Simulation summary

compound; symmetry; case; functional; result; measured
GaGeO3; C2/c; -; DFT-HSE06; calculated band gap E_g 3.36 eV; -
Ti3Pd; Pm-3n; -; DFT-r2SCAN; mean atomic volume 16.1 Å³/atom; -
CuTi2N; P63/mmc; -; DFT-r2SCAN; magnetic moment 0.00 μ_B/atom; -
La2Ba2O5; Cmce; -; DFT-HSE06; "calculated E_g^dir 4.67 eV; calculated band gap including spin-orbit coupling 4.58 eV; crystallographic density D_x 6.75 g/cm^3; formation energy with respect to competing phases 54 meV atom⁻¹"; -
PtYbSb(1 1 0) surface; F-43m; -; r2SCAN+rVV10; electron work function 3.74 eV; -
SbBF8; P21/c; -; r2SCAN+rVV10; "crystallographic density D_x 3.45 g/cm^3; formation energy with respect to competing phases 31 meV atom⁻¹; cohesive energy 4.26 eV atom⁻¹"; -
VMg7Li8Rb8O16; P1; -; DFT-r2SCAN; "maximum local moment m_max 1.66 μ_B; saturation magnetization 0.00 T; E(lowest non-FM order) − E(FM) -3 meV per magnetic atom"; -
Sr7CaMnTi7O24; R3m; (10-11) surface; r2SCAN+U+rVV10; γ_surf 1.43 J/m²; -
MgCaB2O5; P21/c; -; DFT-r2SCAN; "modulus of elasticity in shear 61 GPa; elastic modulus 155 GPa"; -
La3InC; Pm-3m; compare: mixture; BEEF-vdW; "E_f (BEEF-vdW) -0.328 eV atom⁻¹; BEEF-vdW ensemble standard deviation of the formation energy 0.114 eV atom⁻¹; uncertainty in the energy above the competing-phase mixture 26 meV atom⁻¹; proportion of ensemble members predicting it to be more stable than the competing-phase mixture 32 %"; -
Ni2YSi(2 1 1) surface; Pnma; no spin; DFT-PBEsol; γ_surf 1.73 J/m²; -
AlCd2AgTe4; I-42m; -; DFT-r2SCAN; ΔH_f -0.50 eV atom⁻¹; -
SnNa2Se3(1 0 0) surface; P21/c; -; HSE06, as a correction to r2SCAN+rVV10; "HSE06 ionization potential of the most stable surface 5.10 eV; electron affinity χ calculated with HSE06 2.72 eV"; -
barium metastannate; R-3; -; DFT-r2SCAN; bulk modulus B_0 104 GPa; BaSnO3 (cubic perovskite, Pm-3m): bulk modulus = 176 GPa (powder, 300 K, high-pressure synchrotron x-ray diffraction)
Y2NiAl4Ge2; I4/mmm; (118) surface, no spin; DFT-r2SCAN; γ_surf 1.22 J/m²; -
ilmenite-type zinc metagermanate; -; -; HSE06 (on a learned potential's structures, which DFT didn't relax again where its forces were small, with any size correction from that potential's own relaxations, and in HSE06's lattice); energy barrier for interstitial hydrogen migration in three dimensions with the HSE06 hybrid functional 0.844 eV; -